Computed values

We ran r2SCAN on BaY2WTe6 (space group No. 164) (remark: the magnetic order is undecided) and found that its maximum atomic magnetic moment μ_max is 1.53 Bohr magnetons, its volume magnetization μ_0M is 0.07 T, its magnitude of the spin polarisation P at the Fermi energy is 36 % and its energy of the lowest non-ferromagnetic order relative to the ferromagnetic state is 0.0 meV per magnetic atom. We ran r2SCAN+rVV10 on Ru2VO7 (space group No. 14) and found that its maximum atomic magnetic moment μ_max is 1.00 Bohr magnetons, its volume magnetization μ_0M is 0.00 T, its magnitude of the spin polarisation P at the Fermi energy is 0.00 % and its energy of the lowest non-ferromagnetic order relative to the ferromagnetic state is -66 meV per magnetic atom. When Ca2Mg3CdNiS7 (space group R-3m) is calculated with r2SCAN, the maximum atomic magnetic moment μ_max is 1.39 Bohr magnetons, the volume magnetization μ_0M is 0.00 T and the energy of the lowest non-ferromagnetic order relative to the ferromagnetic state is -155 meV per magnetic atom. When CuCoAsO5 (space group No. 2) is calculated with r2SCAN+U+rVV10, the maximum atomic magnetic moment μ_max is 0.67 Bohr magnetons, the volume magnetization μ_0M is 0.00 T and the energy of the lowest non-ferromagnetic order relative to the ferromagnetic state is -19 meV per magnetic atom. When Ge2MoO6 (space group I41md) is calculated with r2SCAN+U, the maximum atomic magnetic moment μ_max is 1.08 Bohr magnetons and the volume magnetization μ_0M is 0.00 T. When Lu2ScFe2Si3 (space group No. 63) is calculated with r2SCAN, the maximum atomic magnetic moment μ_max is 2.04 Bohr magnetons, the volume magnetization μ_0M is 0.00 T, the magnitude of the spin polarisation P at the Fermi energy is 0.00 % and the energy of the lowest non-ferromagnetic order relative to the ferromagnetic state is -98 meV per magnetic atom. When NpPd2Sb (space group No. 225) is calculated with r2SCAN+rVV10, the maximum atomic magnetic moment μ_max is 3.57 Bohr magnetons, the volume magnetization μ_0M is 0.00 T, the magnitude of the spin polarisation P at the Fermi energy is 0.00 % and the energy of the lowest non-ferromagnetic order relative to the ferromagnetic state is -36 meV per magnetic atom. We ran HSE06 on BaLaCu2O4 (space group Pmma) and found that its maximum atomic magnetic moment μ_max is 0.63 Bohr magnetons and its volume magnetization μ_0M is 0.00 T. When CoPb (space group P4/nmm) is calculated with r2SCAN (remark: the magnetic order is undecided), the maximum atomic magnetic moment μ_max is 1.94 Bohr magnetons, the volume magnetization μ_0M is 0.50 T, the magnitude of the spin polarisation P at the Fermi energy is 40 % and the energy of the lowest non-ferromagnetic order relative to the ferromagnetic state is 0.0 meV per magnetic atom. We ran r2SCAN on Ti3RuGa2Ge3 (space group No. 4) (remark: the magnetic order is undecided) and found that its maximum atomic magnetic moment μ_max is 0.50 Bohr magnetons, its volume magnetization μ_0M is 0.03 T, its magnitude of the spin polarisation P at the Fermi energy is 4 % and its energy of the lowest non-ferromagnetic order relative to the ferromagnetic state is 0.0 meV per magnetic atom. We ran r2SCAN+rVV10 on V2OS3 (space group P21/m) (remark: the magnetic order is undecided) and found that its maximum atomic magnetic moment μ_max is 1.07 Bohr magnetons, its volume magnetization μ_0M is 0.23 T and its energy of the lowest non-ferromagnetic order relative to the ferromagnetic state is 1 meV per magnetic atom. We ran r2SCAN on LiCa4La6V6O26 (space group No. 147) (remark: the magnetic order is undecided) and found that its maximum atomic magnetic moment μ_max is 0.58 Bohr magnetons, its volume magnetization μ_0M is 0.10 T, its magnitude of the spin polarisation P at the Fermi energy is 100 % and its energy of the lowest non-ferromagnetic order relative to the ferromagnetic state is 2 meV per magnetic atom. When CoPd5Pb4Se2S2 (space group P-1) is calculated with r2SCAN, the maximum atomic magnetic moment μ_max is 1.68 Bohr magnetons, the volume magnetization μ_0M is 0.00 T, the magnitude of the spin polarisation P at the Fermi energy is 0.00 % and the energy of the lowest non-ferromagnetic order relative to the ferromagnetic state is -8 meV per magnetic atom. When BaCoN (space group Cmcm) is calculated with r2SCAN, the maximum atomic magnetic moment μ_max is 1.40 Bohr magnetons, the volume magnetization μ_0M is 0.00 T, the magnitude of the spin polarisation P at the Fermi energy is 0.00 % and the energy of the lowest non-ferromagnetic order relative to the ferromagnetic state is -224.9 meV per magnetic atom. When L21 Co2TiSn is calculated with r2SCAN, the maximum atomic magnetic moment μ_max is 1.25 Bohr magnetons, the volume magnetization μ_0M is 0.42 T, the magnitude of the spin polarisation P at the Fermi energy is 100 % and the energy of the lowest non-ferromagnetic order relative to the ferromagnetic state is 122 meV per magnetic atom. Experimentally, Co2TiSn (Fm-3m) has an ordered moment of 1.03 μB (for Co, Moment per Co) and a saturation moment per atom of 0.49 μB (full Heusler). We ran r2SCAN on Gd2IrO5 (space group No. 71) (remark: the magnetic order is undecided) and found that its maximum atomic magnetic moment μ_max is 6.81 Bohr magnetons, its volume magnetization μ_0M is 0.00 T, its magnitude of the spin polarisation P at the Fermi energy is 0.00 % and its energy of the lowest non-ferromagnetic order relative to the ferromagnetic state is -4 meV per magnetic atom. We ran r2SCAN on Hf6Ge (space group No. 12) (remark: the magnetic order is undecided) and found that its maximum atomic magnetic moment μ_max is 0.14 Bohr magnetons, its volume magnetization μ_0M is 0.01 T and its magnitude of the spin polarisation P at the Fermi energy is 0.00 %. We ran r2SCAN on Zr2MoO6 (space group No. 14) (remark: the magnetic order is undecided) and found that its maximum atomic magnetic moment μ_max is 1.09 Bohr magnetons, its volume magnetization μ_0M is 0.21 T, its magnitude of the spin polarisation P at the Fermi energy is 100 % and its energy of the lowest non-ferromagnetic order relative to the ferromagnetic state is 0.4 meV per magnetic atom. When NbMn2 (space group No. 194) is calculated with PBEsol (remark: the magnetic order is undecided), the maximum atomic magnetic moment μ_max is 0.32 Bohr magnetons, the volume magnetization μ_0M is 0.00 T, the magnitude of the spin polarisation P at the Fermi energy is 0.00 % and the energy of the lowest non-ferromagnetic order relative to the ferromagnetic state is 0.0 meV per magnetic atom. When Sr4Y4Mn2Fe3Zr3O24 (space group No. 9) is calculated with HSE06, the maximum atomic magnetic moment μ_max is 4.01 Bohr magnetons, the volume magnetization μ_0M is 0.00 T and the energy of the lowest non-ferromagnetic order relative to the ferromagnetic state is -56 meV per magnetic atom. We ran PBE0 on Li2AgF6 (space group No. 136) and found that its maximum atomic magnetic moment μ_max is 0.41 Bohr magnetons, its volume magnetization μ_0M is 0.00 T and its energy of the lowest non-ferromagnetic order relative to the ferromagnetic state is -7 meV per magnetic atom. When MnCrF7 (space group No. 5) is calculated with r2SCAN+U+rVV10 (remark: the magnetic order is undecided), the maximum atomic magnetic moment μ_max is 3.27 Bohr magnetons, the volume magnetization μ_0M is 0.66 T and the energy of the lowest non-ferromagnetic order relative to the ferromagnetic state is 0.0 meV per magnetic atom. When MnRuSi2 (space group No. 4) is calculated with r2SCAN (remark: the magnetic order is undecided), the maximum atomic magnetic moment μ_max is 2.78 Bohr magnetons, the volume magnetization μ_0M is 0.00 T, the magnitude of the spin polarisation P at the Fermi energy is 0.00 % and the energy of the lowest non-ferromagnetic order relative to the ferromagnetic state is -1 meV per magnetic atom. We ran r2SCAN on Ca7B2 (space group No. 123) (remark: the magnetic order is undecided) and found that its maximum atomic magnetic moment μ_max is 0.04 Bohr magnetons, its volume magnetization μ_0M is 0.01 T and its magnitude of the spin polarisation P at the Fermi energy is 3 %. We ran r2SCAN on MnSi2 (space group C2/m) and found that its maximum atomic magnetic moment μ_max is 0.66 Bohr magnetons, its volume magnetization μ_0M is 0.00 T, its magnitude of the spin polarisation P at the Fermi energy is 0.00 % and its energy of the lowest non-ferromagnetic order relative to the ferromagnetic state is -17.5 meV per magnetic atom. When In4WO5 (space group No. 2) is calculated with r2SCAN (remark: the magnetic order is undecided), the maximum atomic magnetic moment μ_max is 0.21 Bohr magnetons, the volume magnetization μ_0M is 0.01 T and the magnitude of the spin polarisation P at the Fermi energy is 42 %. We ran r2SCAN on GdY3RuI5 (space group No. 134) and found that its maximum atomic magnetic moment μ_max is 7.08 Bohr magnetons, its volume magnetization μ_0M is 0.00 T and its energy of the lowest non-ferromagnetic order relative to the ferromagnetic state is -14 meV per magnetic atom. We ran r2SCAN on Mn8Si (space group No. 166) and found that its maximum atomic magnetic moment μ_max is 3.69 Bohr magnetons, its volume magnetization μ_0M is 0.00 T, its magnitude of the spin polarisation P at the Fermi energy is 0.00 % and its energy of the lowest non-ferromagnetic order relative to the ferromagnetic state is -234 meV per magnetic atom. We ran r2SCAN on Co5NiGe3 (space group No. 62) (remark: the magnetic order is undecided) and found that its maximum atomic magnetic moment μ_max is 1.26 Bohr magnetons, its volume magnetization μ_0M is 0.53 T, its magnitude of the spin polarisation P at the Fermi energy is 26 % and its energy of the lowest non-ferromagnetic order relative to the ferromagnetic state is 2 meV per magnetic atom. When NiSi2O5 (space group Pbcn) is calculated with r2SCAN+U, the maximum atomic magnetic moment μ_max is 1.69 Bohr magnetons, the volume magnetization μ_0M is 0.00 T and the energy of the lowest non-ferromagnetic order relative to the ferromagnetic state is -2 meV per magnetic atom. When Bi2VO4 (space group P2/m) is calculated with r2SCAN+U+rVV10 (remark: the magnetic order is undecided), the maximum atomic magnetic moment μ_max is 1.81 Bohr magnetons, the volume magnetization μ_0M is 0.14 T, the magnitude of the spin polarisation P at the Fermi energy is 8 % and the energy of the lowest non-ferromagnetic order relative to the ferromagnetic state is -14 meV per magnetic atom. When vanadium trioxide (space group No. 73) is calculated with r2SCAN+U (remark: the magnetic order is undecided), the maximum atomic magnetic moment μ_max is 1.54 Bohr magnetons, the volume magnetization μ_0M is 0.00 T and the energy of the lowest non-ferromagnetic order relative to the ferromagnetic state is -1.4 meV per magnetic atom. As measured, V2O3 (monoclinic) has an ordered moment of 1.2 μB (for V, low-temperature phase).